## lanthanum oxyfluoride (LaOF) (No. 166), at the lattice parameters of YOF
DFT (LDA) results
electron effective mass m*: 1.33 m₀

## zincblende cadmium telluride, 2 GPa
DFT (r2SCAN) results
electron effective mass m*: 0.10 m₀
expt.: CdTe (F-43m) at ambient pressure: electron mass = 0.11 m_e (298 K)

## ordered K1.75Na0.25S (No. 215)
DFT (PBEsol) results
electron effective mass m*: 0.35 m₀

## K2PdF4 (P4/mmm)
TPSS results
remark: doubtful
electron effective mass m*: 2.89 m₀

## bismuth oxyselenide (Bi2O2Se) (No. 139), under biaxial strain of +0.75% in the (001) plane
PW91 results
electron effective mass m*: 0.16 m₀
expt.: unstrained Bi2O2Se (I4/mmm): electron mass = 0.37 m_e (along c)

## Li8PtO6 (No. 148)
DFT (LDA) results
electron effective mass m*: 3.15 m₀

## B2NP (No. 156)
GFN1-xTB (tight binding) results
electron effective mass m*: 0.74 m₀

## InGaAlP3 (P3m1), +2.4% uniaxial strain along [0001], other dimensions held
DFT (PBE) results
electron effective mass m*: 0.11 m₀

## hexagonal sodium antimonide (No. 194)
DFT (PBE) results
electron effective mass m*: 0.06 m₀

## lithium arsenide (Li3As) (No. 225), at the lattice parameters of Li3Sb
rSCAN results
electron effective mass m*: 0.37 m₀

## BGaAl2N4 (No. 82)
DFT (PBEsol) results
electron effective mass m*: 0.47 m₀

## Ga2AlAs3 (No. 119)
DFT (PBE) results
electron effective mass m*: 0.06 m₀